Computed values

Formula; Space group; Theory; Cell volume per atom [Å3/atom]; observed
NiHg2; I4/mmm; r2SCAN; 17.8; -
Ni2Pt3Hg2; Cmmm; r2SCAN; 15.8; -
Os3As2S4; P2_1/c; r2SCAN; 16.3; -
Sn3GeO8; Immm; r2SCAN; 11.4; -
AgCd4Al(BF4)4F12; P-1; r2SCAN+rVV10; 11.9; -
ScZr2PS4; R-3m; r2SCAN; 21.6; -
VNiSi; P-62m; r2SCAN; 12.2; -
CuO; P4_2/mmc; r2SCAN+U+rVV10; 10.7; CuO (C2/c): volume 10.11 Å³/atom (diffraction)